As measured, BN (P63/mmc) has a formation enthalpy of -250 kJ/mol (298 K, NIST-JANAF thermochemical tables). r²SCAN+D4 predicts that orthorhombic boron nitride (No. 44) has a ΔHf of -1.27 eV/atom.
r²SCAN gives Li3RhAl2 (P-3m1) a calculated density of 3.40 g cm⁻³, an E_hull (compound itself excluded from the hull) of 38 meV atom⁻¹, a cohesive energy Ec of 3.35 eV/atom and an electronic density of states at the Fermi level N(EF) of 0.41 per eV per atom.
r²SCAN+rVV10 with independent particles and HSE06's gap, where absorption reaches 1 per μm predicts that rhombohedral calcium cyanamide (No. 166) (remark: by direct transitions alone, 0.84 eV above the indirect gap) has an absorption onset (α = 1 μm⁻¹) of 5.70 eV.
r²SCAN+rVV10 gives ThZrN2 (R-3m) a minimum principal-axis plasma energy ħω_p,min of 5.36 eV, a planar-surface αs of 26 %, a quasi-static Q_LSPR (−ε1/ε2) at 633 nm of 2.99 and a reflectance (633 nm) of 85 %.
PBEsol gives tetragonal BiLi₂Sn (No. 123) a ΔHf of -0.38 eV/atom.
r²SCAN+rVV10 predicts that rhombohedral BeF₆Si (No. 148) has a volume per atom of 8.9 A^3/atom.
perturbation theory (r²SCAN) gives cubic Au₃TaTe₄ (No. 215) (temperature: 300, bands: hse06, carriers: electrons, doping: 19) an ε∞ (AMSET input) of 9.2.
r²SCAN gives tetragonal HfPt₂ (No. 139) a net spin moment of 0.00 μ_B/atom.